Within GGA-PBE, ordered Ta0.75Nb0.25C [Pmm2, No. 25] (+1% strain applied along the [001] axis) is found to have an a-axis lattice constant of 3.045 Å, a lattice parameter b of 5.748 Å, a length of lattice vector c of 5.346 Å, a ρ of 12.13 g/cm^3, a mean nearest-neighbour distance of 2.276 Å and a shortest Nb nearest-neighbour distance of 2.282 Å. wurtzite InSb [P6_3mc, No. 186] was studied in LDA, where its a-axis lattice constant equals 4.543 Å, its length of lattice vector c equals 7.479 Å, its ρ equals 5.877 g/cm^3, its mean nearest-neighbour distance equals 2.788 Å, its shortest In nearest-neighbour distance equals 2.788 Å and its longest In bond length in the first coordination shell equals 2.796 Å. Measurements on InSb (P63mc) find a = 4.571, c = 7.522 Å (nanostructure, X-ray diffraction). Measurements on InSb (zinc blende, F-43m) find a density of 5.789 g/cm³. Within GGA-PBEsol, BaCaPI [Pmm2, No. 25] is found to have an a-axis lattice constant of 4.710 Å, a lattice parameter b of 4.880 Å, a length of lattice vector c of 7.690 Å, a ρ of 3.150 g/cm^3 and a mean nearest-neighbour distance of 2.900 Å. IrRh2Co9 [P-62m, No. 189] was studied in GGA-PBE, where its a-axis lattice constant equals 4.502 Å, its length of lattice vector c equals 8.191 Å, its ρ equals 10.72 g/cm^3, its mean nearest-neighbour distance equals 2.500 Å, its shortest Rh nearest-neighbour distance equals 2.599 Å and its longest Rh bond length in the first coordination shell equals 2.612 Å. Within PBE+D3(BJ), ordered W0.75Mo0.25S2 [Imm2, No. 44] (-3% biaxial strain parallel to (010)) is found to have an a-axis lattice constant of 3.059 Å, a lattice parameter b of 24.50 Å, a length of lattice vector c of 5.299 Å, a ρ of 7.561 g/cm^3, a mean nearest-neighbour distance of 2.387 Å and a shortest Mo nearest-neighbour distance of 2.383 Å. Within GGA-PBEsol, TiNbAlC [P-3m1] is found to have an a-axis lattice constant of 3.062 Å, a length of lattice vector c of 13.77 Å, a ρ of 5.338 g/cm^3 and a mean nearest-neighbour distance of 2.314 Å. Within GGA-PBEsol, TiVO4 [Pc, No. 7] (+1.5% biaxial strain parallel to (010)) is found to have an a-axis lattice constant of 5.495 Å, a lattice parameter b of 4.484 Å, a length of lattice vector c of 5.480 Å, a ρ of 4.423 g/cm^3, a mean nearest-neighbour distance of 1.847 Å and a shortest Ti nearest-neighbour distance of 1.841 Å. MnCoVO4 [C2/m, No. 12] was studied in PBE+U, where its a-axis lattice constant equals 9.057 Å, its lattice parameter b equals 5.894 Å, its length of lattice vector c equals 6.425 Å and its lattice angle β of the conventional cell equals 90.10 deg.